Formula  Space group  System  Functional  Volume per atom [A^3/atom]  measured
Co1 Pt2 Zn1  P4mm, #99  -  mBEEF  14  -
Au3 Cu1 Sc4  P4/mmm, #123  -  vdW-DF3-opt1  18  -
Al1 Ta2 W5  Pm, #6  -  HSE03  16  -
SrCaY2O8  Cm  -  MACE-MPA-0 (machine-learned potential)  15  -
Na8Mo2N4SO3  P1  at 2.5 GPa  r²SCAN  15  -
potassium hexachlorocadmate  R-3c, #167  -3% biaxial strain in the (0001) plane  HSE06  28  unstrained K4CdCl6 (R-3c): volume = 27.64 Å³/atom (diffraction)
Bi1 Li1 Mg1 Pt1  F-43m, #216  -  MACE-MPA-0 (machine-learned potential)  19  -
S1 Sn1 Te1  Pmna, #53  -  r2SCAN+rVV10  30  -